uranyl dibromide in No. 62 / DFT-HSE06 / theoretical bandgap 2.65 eV
Lu2ZnP2S in No. 160 / r2SCAN+rVV10 / mean atomic volume 20.5 Å³/atom
Ti2CO2 in No. 164 / DFT-HSE06 / theoretical bandgap 0.80 eV
intermetallic NdZn3 in No. 62 / DFT-r2SCAN / crystal density 7.34 g/cm^3 / energy relative to competing phases 7 meV per atom / density of states at the Fermi energy 0.56 per eV per atom
BiMgTaO6 (bismuth magnesium tantalum oxide) in No. 113 / DFT-r2SCAN / net magnetic moment μ 0.00 μB/atom
ThGeF8 in Cm / r2SCAN+rVV10 / formation energy per atom -3.50 eV per atom
C15 NpOs2 / DFT-PBE / largest local moment 3.07 μB / magnetisation μ0M 0.00 T / absolute DOS spin polarization at EF 0.0 % / lowest energy among non-FM spin configurations, referenced to FM -10 meV per magnetic atom; vs measured: ordered moment 0.4 μB (polycrystal, for Np, Mössbauer hyperfine field), net moment 0.147 μB/atom (extrapolated to zero field, by magnetisation measurements, on a polycrystal)
WFeB (tungsten iron boride) in No. 62 / DFT-r2SCAN / largest local moment 2.00 μB / magnetisation μ0M 0.00 T / absolute DOS spin polarization at EF 0.0 % / lowest energy among non-FM spin configurations, referenced to FM -65 meV per magnetic atom; vs measured: ordered moment 0.8 μB (for Fe, 8 K, neutron powder diffraction)